Compound & Symmetry & System & Method & Remark & ΔE$_{f}$ [eV per atom] & observed \\
\hline
trigonal Cs$_{4}$BaNa$_{7}$ & P-3m1 & - & DFT (LDA) & - & 0.02 & - \\
monoclinic Pb$_{3}$GeSi$_{8}$ & Cm & - & DFT-PBEsol & - & 0.31 & - \\
orthorhombic ordered Hf$_{0.75}$Zr$_{0.25}$N & Imm2 & - & SevenNet-0 (machine-learned potential) & - & -1.74 & - \\
monoclinic ordered Ga$_{0.5}$Al$_{0.5}$N & Cm & - & PET-OMAD-S (machine-learned potential) & - & -1.05 & - \\
trigonal Cd$_{2}$ZnSTe$_{2}$ & P3m1 & - & DFT (LDA) & doubtful: it includes the strain energy of another functional's geometry & -0.43 & - \\
FeSi-type OsSi & P2$_{1}$3 & - & DFT-PBEsol & doubtful: it includes the strain energy of another functional's geometry & -0.40 & formation enthalpy -65.2 kJ/mol (298 K) \\
hexagonal W$_{2}$MoN$_{3}$ & P-6m2 & - & SevenNet-l3i5 (machine-learned potential) & - & -0.19 & - \\
Ga₂AsBr & Pmn2₁, no. 31 & - & MACE-MPA-0 (machine-learned potential) & doubtful: it relaxed to a cell whose proportions differ from the given one's by over 8% & -0.32 & - \\
B20 CoSi & P213 & - & DFT-PBEsol & - & -0.71 & formation enthalpy -100.4 kJ/mol, or -0.5203 eV/atom (298 K) \\
rock-salt YAs & Fm-3m & - & DFT-PBEsol & - & -1.59 & formation enthalpy -77.4 kcal/mol (NaCl structure) \\
2H beta-GaSe & - & freestanding sheet, 1-layer slab & DFT (LDA) & - & -0.52 & - \\
tetragonal GeSc$_{2}$S$_{4}$ & I-4m2 & - & PET-OMAD-S (machine-learned potential) & - & -1.42 & - \\
Hg3Li & P63/mmc & - & SevenNet-0 (machine-learned potential) & - & -0.19 & formation enthalpy -112.1 kJ/mol (291 K, thermochemical data quoted from Bichowsky and Rossini) \\
trigonal HfZr$_{2}$N$_{3}$ & P-3m1 & - & DFT-PBEsol & - & -1.98 & - \\
trigonal ordered Zn$_{0.125}$Cd$_{0.875}$Te & P3m1 & - & DFT-PBEsol & - & -0.38 & - \\
monoclinic ordered GaP$_{0.125}$As$_{0.875}$ & Cm & - & revPBE & - & -0.37 & - \\
rhombohedral Cu$_{3}$TaSe$_{3}$S & R3m & - & DFT-r2SCAN & - & -0.64 & - \\
orthorhombic AlF$_{3}$ & Cmcm & - & DFT-PBEsol & - & -3.52 & AlF3 (R-3c): formation enthalpy -1498.7 kJ/mol (298 K) \\
SnGe2SeTe2 & Cm & - & DFT-PBE & - & -0.18 & - \\
monoclinic In$_{4}$GaSb$_{3}$As$_{2}$ & Cm & - & DFT-PBEsol & - & -0.12 & - \\
rhombohedral ordered GaSe$_{0.5}$S$_{0.5}$ & R3m & - & PBE+D3(BJ) & - & -0.64 & - \\
rhombohedral ordered KCl$_{0.5}$Br$_{0.5}$ & R-3m & - & MACE-MPA-0+D3(BJ) (machine-learned potential) & - & -2.10 & - \\
rhombohedral CdHgSTe & R3m & - & SevenNet-0 (machine-learned potential) & - & -0.30 & - \\
orthorhombic Ta$_{2}$VSi$_{6}$ & C222 & - & PET-MAD-S 1.6 (machine-learned potential) & - & -0.45 & - \\
monoclinic LuNbO$_{4}$ & P2/c & - & DFT-PBE & doubtful: it includes the strain energy of another functional's geometry & -3.12 & - \\
monoclinic Ge$_{2}$Sb$_{2}$Te$_{5}$ & Cm & - & revPBE & doubtful: it includes the strain energy of another functional's geometry & -0.02 & Ge2Sb2Te5 (layered tetradymite-like, P-3m1): formation enthalpy -96.16 kJ/mol (298 K, silver-saturated, extrapolated from 455-505 K, EMF of galvanic cells) \\
Pt2CoNi5 & Immm & - & DFT-PBEsol & - & -0.02 & - \\
monoclinic Sc$_{2}$InAlN$_{4}$ & C2/m & - & DFT-PBE & - & -1.06 & - \\
orthorhombic Ca$_{2}$SnO$_{4}$ & Pbam & - & r²SCAN+rVV10 & - & -2.80 & - \\
trigonal ZrSSe & P3m1 & freestanding sheet, 1-layer slab & PBE+D3(BJ) & - & -1.40 & - \\
antifluorite Rb2S & Fm-3m & - & PBE+D3 & doubtful: it includes the strain energy of another functional's geometry & -1.25 & formation enthalpy -83.2 kcal/mol (298 K) \\
TiPdSi2 & Pmc21 & - & DFT-PBEsol & - & -0.56 & - \\